{"formula": "Cu2CdGeS2Se2", "sg": "Fmm2", "case": "-3.6% biaxial strain in the (001) plane, other dimensions held", "xc": "r2SCAN", "remark": "doubtful: two programs disagree under PBEsol", "energy relative to the unstrained cell [meV/atom]": 29.70}
{"formula": "rhombohedral In2Ga5P7", "sg": "R3m", "xc": "LDA", "hole mass (harmonic mean over directions) [m_e]": 0.258}
{"formula": "tetragonal LiBaInSb2", "sg": "I-4m2", "xc": "PET-OMat-S (machine-learned potential)", "energy of formation [eV/atom]": -0.65}
{"formula": "orthorhombic AlB3P2Sb2", "sg": "Cmm2", "xc": "r2SCAN", "lattice constant a [Å]": 7.172, "lattice constant b [Å]": 7.323, "lattice constant c [Å]": 5.192, "density [g/cm³]": 4.444, "mean distance to the nearest neighbour [Å]": 2.151, "shortest distance from P to its first shell of neighbours [Å]": 2.053}
{"formula": "rhombohedral LuScAsTe", "sg": "R3m", "xc": "r2SCAN", "resistivity from phonons at 300 K (in the basal plane) [μΩ cm]": 32.92, "resistivity from phonons at 300 K (along c) [μΩ cm]": 167.0, "electron-phonon coupling constant λ": 0.337, "electrons' mean free path at 300 K [nm]": 5.053}
{"formula": "rhombohedral Ga4Al2BAs7", "sg": "R3m", "xc": "PET-OMAD-S (machine-learned potential)", "remark": "without LO-TO splitting", "top optical phonon [cm-1]": 620}
{"formula": "rhombohedral CsRhF6", "sg": "R-3", "xc": "LDA", "calculated band gap [eV]": 0.00}
{"formula": "hexagonal Ti4GeC2P", "sg": "P-6m2", "xc": "r2SCAN", "phonon-limited resistivity at 300 K [μΩ cm]": 21.9}
{"formula": "tetragonal MoCuZn", "sg": "P4mm", "xc": "r2SCAN", "density [g/cm³]": 9.175, "mean distance to the nearest neighbour [Å]": 2.601, "lattice constant a [Å]": 2.613, "lattice constant c [Å]": 11.93, "mean distance from the Cu site to its 12 nearest neighbours [Å]": 2.666}
{"formula": "Be2CuGaSe4", "sg": "I-42m", "xc": "PBEsol+D3(BJ)", "bulk modulus [GPa]": 82}
{"formula": "tetragonal Zn4CuGaAs", "sg": "P4/mmm", "xc": "r2SCAN", "volume [Å³/atom]": 15.8}
{"formula": "orthorhombic Sc2Se2Te", "sg": "Immm", "case": "at 1 GPa", "xc": "r2SCAN", "volume [Å³/atom]": 26.6}
{"formula": "L-Mg2NF", "xc": "PBEsol", "lattice constant a [Å]": 4.181, "lattice constant c [Å]": 10.02, "density [g/cm³]": 3.095, "mean distance to the nearest neighbour [Å]": 2.123, "shortest distance from Mg to its first shell of neighbours [Å]": 2.123, "longest distance from Mg to its first shell of neighbours [Å]": 2.137, "expt.": "a = 4.186, c = 10.042 Å (diffraction), density = 3.07 g/cm³ (tetragonal, X-ray density, powder X-ray diffraction)"}
{"formula": "YTi2Fe3", "sg": "P4/mmm", "xc": "PBEsol", "energy of formation [eV/atom]": -0.18}
{"formula": "AlBAsSb", "sg": "R3m", "case": "at 2 GPa", "xc": "r2SCAN", "volume [Å³/atom]": 18.8}
{"formula": "monoclinic ordered Rb0.5Na0.5O3", "sg": "C2/m", "xc": "HSE06", "calculated band gap [eV]": 0.00}
{"formula": "K2SnMg2Te4", "sg": "C2/m", "xc": "PBEsol", "bulk modulus [GPa]": 21}
{"formula": "LiCuInGaTe4", "sg": "I-4", "xc": "GAM", "hole mass (harmonic mean over directions) [m_e]": 0.307, "highest zone-centre vibration of the computed cell [cm⁻¹]": 294.3}
{"formula": "rhombohedral ordered Cd0.5Zn0.5Se", "sg": "R3m", "case": "+2% biaxial strain in the (0001) plane", "xc": "DD-RSH-CAM", "calculated smallest direct gap [eV]": 1.945, "expt.": "unstrained Cd0.5Zn0.5Se (alloy, F-43m): band gap = 2.1 eV (experimental value quoted from Adachi's 2009 compilation)"}
{"formula": "rhombohedral La2MnNiO6", "sg": "R-3", "xc": "rVV10", "net moment [μB/atom]": 0.50, "expt.": "La2MnNiO6 (P21/c): saturation moment per atom = 0.424 μB (polycrystal, magnetisation at 5 K and 5 T)"}
{"formula": "rhombohedral SiSTe", "sg": "R-3m", "xc": "r2SCAN+D3(BJ)", "volume [Å³/atom]": 22.5}
{"formula": "face-centered cubic Au", "xc": "r2SCAN", "lattice constant a [Å]": 4.124, "density [g/cm³]": 18.65, "mean distance to the nearest neighbour [Å]": 2.916, "shortest distance from Au to another atom [Å]": 2.916, "expt.": "a = 4.08 Å (fcc), density = 19.3 g/cm³ (native gold)"}
{"formula": "Mg2ZnN2", "sg": "C2/m", "xc": "PET-OMat-S (machine-learned potential)", "remark": "without LO-TO splitting", "top optical phonon [cm-1]": 648}
{"formula": "c-BN", "case": "+2.4% uniaxial strain along [001]", "xc": "non-SCC DFTB (tight binding)", "volume [Å³/atom]": 6.5, "expt.": "unstrained BN (F-43m): volume = 5.91 Å³/atom (diffraction)"}
{"formula": "rhombohedral TlPbTeBr", "sg": "R3m", "case": "on the lattice of TlPbTeCl", "xc": "PBEsol", "lowest optical phonon at the zone centre (negative if imaginary) [cm⁻¹]": 48.79}
{"formula": "monoclinic KTlS5", "sg": "Cm", "xc": "DD-PBE0", "calculated smallest direct gap [eV]": 3.091}
{"formula": "paraelectric BaAl2O4", "case": "+1.5% uniaxial strain along [0001]", "xc": "MACE-MPA-0 (machine-learned potential)", "volume [Å³/atom]": 15.6, "expt.": "unstrained BaAl2O4 (P6322): volume = 14.88 Å³/atom (diffraction)"}
{"formula": "rhombohedral NaZnSeH", "sg": "R-3m", "case": "+1.5% biaxial strain in the (11-20) plane, other dimensions held", "xc": "PET-OMAD-S (machine-learned potential)", "energy relative to the unstrained cell [meV/atom]": 1.889, "mean in-plane stress, positive in tension [GPa]": 1.083}
{"formula": "antiperovskite Ti3InN", "xc": "optB88-vdW", "volume [Å³/atom]": 14.7}
{"formula": "BaSn2S3", "sg": "I4/mmm", "xc": "LDA", "remark": "doubtful: the gap is so narrow that the bands may be inverted", "hole mass (harmonic mean over directions) [m_e]": 0.086}
{"formula": "rhombohedral BaSrAsI", "sg": "R3m", "xc": "PBEsol", "energy of formation [eV/atom]": -1.54}
{"formula": "Ag4Cu4BiSb3", "sg": "P-43m", "xc": "PBEsol+D3(BJ)", "density of states within about 0.4 eV of the Fermi level [states/eV per atom]": 0.369}